At the DFT (PBEsol) level, BiSn (space group I-4m2, no. 119) (biaxial ε<sub>∥</sub> = +1.2%, (100) plane) shows a lattice parameter c of 3.275 angstrom, a calculated density of 9.066 g/cm^3, a mean nearest-neighbour (NN) spacing of 3.134 angstrom, a shortest Bi–neighbor distance in the first coordination shell of 3.134 angstrom, a distance from bismuth to the furthest atom in its first coordination sphere of 3.275 angstrom and a perpendicular strain ε<sub>⊥</sub> along the (100) normal of -2.228 %.

According to HSE06@PBE, a sheet of In<sub>2</sub>SeS (remark: doubtful) has an electron affinity χ of 4.51 eV.

According to DFT (PBEsol), CoFeS<sub>2</sub> (space group Imm2, no. 44) has a mean atomic volume of 11.8 Å³/atom.

According to RPBE, Cu3Mg2CdP4 (space group P-42m) has a mean atomic volume of 19.5 Å³/atom.

At the HSE03 level, GaSBr (space group Pmmn, no. 59) (at the lattice parameters of CrSBr) shows a computed E<sub>g</sub> of 1.76 eV.

According to DFT (PBE), NbWO4 (space group Pmn21) (+2.4% biaxial strain in the (001) plane) has a density of states N(E) averaged over approximately E<sub>F</sub> ± 0.4 eV of 0.463 states/eV per atom, a strain energy E<sub>s</sub> of 11.89 meV atom⁻¹ and an average in-plane normal stress (+ tensile, − compressive) of 6.895 GPa.

At the DFT (PBEsol) level, B20 NiSi (space group P213) (-1.2% uniaxial strain along [001]) shows a mean atomic volume of 11.1 Å³/atom. In experiments on unstrained NiSi (Pnma), the volume is 12.10 Å³/atom (diffraction).

According to DFT (PBE), Al<sub>2</sub>Pd (space group Fm-3m, no. 225) has a lowest ω<sub>opt</sub>(Γ) (< 0 if imaginary) of 232.4 cm⁻¹.

At the DFT (PBE) level, AlCuPt<sub>2</sub> (space group P4/mmm, no. 123) shows a density of states N(E) averaged over approximately E<sub>F</sub> ± 0.2 eV of 0.197 states/eV per atom, an average v<sub>F</sub> of 5.897 10⁵ m/s, an isotropically averaged Drude plasma energy of 4.061 eV, an intraband plasma frequency ω<sub>p</sub> (E ∥ ab) of 3.553 eV, an ω<sub>p</sub> ∥ c of 4.921 eV and a ρ<sub>0λ</sub> averaged over transport directions of 21.73 10⁻¹⁶ Ω m².

At the MACE-MPA-0 (machine-learned potential) level, Au2AgIn3Sn6 (space group Cm) shows a ΔE<sub>f</sub> of -0.04 eV/atom.

According to DFT (PBEsol), hcp V (space group P6<sub>3</sub>/mmc, no. 194) has a density of states N(E) averaged over approximately E<sub>F</sub> ± 0.2 eV of 1.686 states/eV per atom.

At the RPBE level, Ru<sub>3</sub>LaSi<sub>2</sub> (space group P6/mmm, no. 191) shows a density of states N(E) averaged over approximately E<sub>F</sub> ± 0.2 eV of 0.911 states/eV per atom.

At the r2SCAN+D3(BJ) level, La<sub>3</sub>Si<sub>2</sub>N<sub>3</sub>O<sub>4</sub> (space group I-4m2, no. 119) (at the lattice parameters of La<sub>3</sub>Ti<sub>2</sub>N<sub>3</sub>O<sub>4</sub>) shows an electron effective mass of 0.37 m0.

At the RPBE level, BaSiO<sub>3</sub> (space group Amm2, no. 38) shows a computed smallest direct gap of 3.064 eV.

According to DFT (r2SCAN), Ti4AlC2As (space group P-6m2) (+1% uniaxial strain along [1-100]) has an average Poisson strain of -0.323 %.

At the DFT (PBEsol) level, Si<sub>5</sub>C<sub>3</sub>Ge<sub>2</sub> (space group I-4m2, no. 119) ((001) plane strained biaxially by +1.6%, remaining dimensions unchanged) (remark: doubtful) shows a strain energy E<sub>s</sub> of 6.099 meV atom⁻¹.

According to MACE-MPA-0 (machine-learned potential), GaAgO<sub>2</sub> (space group I-42d, no. 122) has a bulk elastic modulus of 91 GPa. As measured, GaAgO2 (3-layer polytype, R-3m) has a bulk modulus of 169 GPa (powder, synchrotron XRD to 9.7 GPa).

According to mBJ, stannite-type ZnCu<sub>2</sub>GeSe<sub>4</sub> (4 GPa) has a computed smallest direct gap of 0.444 eV. Experimentally, ZnCu2GeSe4 (I-4) at ambient pressure has a band gap of 1.38 eV (powder, diffuse reflectance).

At the PBE+D3(BJ) level, SbVS4 (space group P63/mmc) (no spin) shows a density of states N(E) averaged over approximately E<sub>F</sub> ± 0.4 eV of 0.645 states/eV per atom and an energy difference E − E<sub>FM</sub> (reference initialized as FM) of 74.31 meV per V atom.

At the DFT (r2SCAN) level, Pb<sub>2</sub>Cs<sub>2</sub>Br<sub>3</sub>I<sub>3</sub> (space group Pmmm, no. 47) (1 GPa) shows a direction-averaged hole mass m<sub>h</sub> (harmonic mean) of 0.135 m0.

At the revTPSS level, Mo2Ru3 (space group R-3m) (remark: doubtful: it includes the strain energy of another functional's geometry) shows a ΔE<sub>f</sub> of 0.18 eV/atom.

At the WC level, NbWC<sub>2</sub> (space group R-3m, no. 166) shows a density of states N(E) averaged over approximately E<sub>F</sub> ± 0.2 eV of 0.424 states/eV per atom and an average v<sub>F</sub> of 6.903 10⁵ m/s.

According to DFT (LDA), vacancy-ordered double perovskite SnCs<sub>2</sub>Cl<sub>6</sub> (space group Fm-3m, no. 225) has a bulk elastic modulus of 21 GPa.

According to hybrid DFT (HSE06), 2H-SnS<sub>2</sub> (space group P-3m1, no. 164) (biaxial ε<sub>∥</sub> = -0.8%, (0001) plane) has a computed smallest direct gap of 2.626 eV. As measured, unstrained SnS2 (P-3m1) has a smallest direct gap of 2.88 eV (optical measurement).

At the MACE-MPA-0 (machine-learned potential) level, Ge2Pb3C3Sn2 (space group P3m1) shows a lowest ω<sub>opt</sub>(Γ) (< 0 if imaginary) of 11.65 cm⁻¹.

At the DFT (PBE) level, Ag<sub>3</sub>Au<sub>3</sub>Sb<sub>2</sub> (space group Pmm2, no. 25) shows a density of states N(E) averaged over approximately E<sub>F</sub> ± 0.2 eV of 0.342 states/eV per atom.

According to DFT (PBE), pyrite-type SnO2 (space group Pa-3) has an electron effective mass of 0.11 m0. Experimentally, SnO2 (P42/mnm) has an electron mass of 0.3 m_e (density-of-states).

At the vdW-DF-cx level, InBiO<sub>3</sub> (space group C2/m, no. 12) shows a mean atomic volume of 15.1 Å³/atom. In the lab, InBiO3 (Pna21) shows a volume of 13.99 Å³/atom (diffraction).

At the DFT (PBEsol) level, L10-ordered GaMn shows a ΔE<sub>f</sub> of -0.15 eV/atom.

According to DFT (r2SCAN), WC-type WN ((0001) plane strained biaxially by -2.25%, remaining dimensions unchanged) (remark: without LO-TO splitting) has an ω<sub>max</sub>(Γ) of 534 cm⁻¹.

According to PET-MAD-S 1.6 (machine-learned potential), SnNbS<sub>2</sub>Se<sub>2</sub> (space group Cm, no. 8) (remark: doubtful: it includes the strain energy of another functional's geometry) has a ΔE<sub>f</sub> of -0.58 eV/atom.

According to DFT (r2SCAN), PbAu<sub>2</sub>Ca<sub>2</sub> (space group P4/mbm, no. 127) has a mean atomic volume of 25.1 Å³/atom. Experimentally, it has a volume of 24.72 Å³/atom (293 K, diffraction).